Simulation summary

crystal  space group  case  theory  average volume per atom [Å³/atom]  lab value
tetragonal AgCu2AsSe4  I-42m  -  DFT-LDA  21.9  -
L12 Fe3Ga  Pm-3m  under uniaxial strain of -1.5% in the [111] direction  GGA-PBEsol  11.5  unstrained Fe3Ga (Pm-3m): volume = 12.67 Å³/atom (diffraction)